Task: estimate the PBE result for TiSiC2 in P63mc, #186 (under biaxial strain of -2% in the (0001) plane).
Answer: electron effective mass 0.39 electron masses

In experiments on MnS (rock salt, Fm-3m) at ambient pressure, the highest zone-centre phonon is 185 cm⁻¹ (infrared reflectance).
Task: estimate the PBE result for alabandite (MnS) (pressure: 3 GPa) (remark: not the ground state; without LO-TO splitting).
Answer: highest zone-center phonon 252 cm⁻¹

Q: What does SevenNet-l3i5 (machine-learned potential) give for Ga6AlP2As5 in Cm, #8?
A: The lowest optical phonon at the zone centre (negative if imaginary) is 65.60 cm⁻¹.

Q: What does SevenNet-l3i5 (machine-learned potential) give for LiBaAs in P-6m2, #187 ((0001) in-plane biaxial strain of +2.4%, no out-of-plane cell relaxation) (remark: without LO-TO splitting)?
A: The highest zone-center phonon is 284 cm⁻¹.

Q: What does MACE-MPA-0 (machine-learned potential) give for NbW3TiN5 in P3m1?
A: The formation energy is -0.69 eV per atom.

Task: estimate the PET-OMAD-S (machine-learned potential) result for LaY3N4 in Cmmm, #65 ((001) in-plane biaxial strain of +2%, no out-of-plane cell relaxation).
Answer: energy relative to the unstrained cell 13.68 meV/atom and mean in-plane stress, positive in tension 6.548 GPa

Task: estimate the LDA result for Hf2AuAl3 in R-3m, #166 (under biaxial strain of +1.2% in the (11-20) plane).
Answer: density of states within about 0.2 eV of the Fermi level 0.692 states/eV per atom, energy relative to the unstrained cell 4.550 meV/atom and mean in-plane stress, positive in tension 3.599 GPa

Task: estimate the PET-OMat-S (machine-learned potential) result for ThCr2Si2-type LaCo2Si2 in I4/mmm.
Answer: formation energy -0.73 eV per atom

Task: estimate the rev-vdW-DF2 result for MgGeSn2O6 in R3, #146.
Answer: hole mass (harmonic mean over directions) 1.987 m_e

Task: estimate the PBE result for a two-dimensional (2D) nanosheet of PdTaNbTe6.
Answer: mean distance to the nearest neighbour 2.735 Å, height between the outermost atoms 4.284 Å, lattice constant a 3.594 Å, lattice constant b 20.23 Å and mean distance from the Te site to its 3 nearest neighbours 2.811 Å

Task: estimate the PBE result for Cr2AlB2 in Cmmm, #65.
Answer: formation energy -0.47 eV per atom

Task: estimate the SevenNet-0 (machine-learned potential) result for HfTiMo2Si4 in Pmm2, #25 (remark: doubtful: it relaxed to a cell whose proportions differ from the given one's by over 8%).
Answer: volume 16.3 Å³ per atom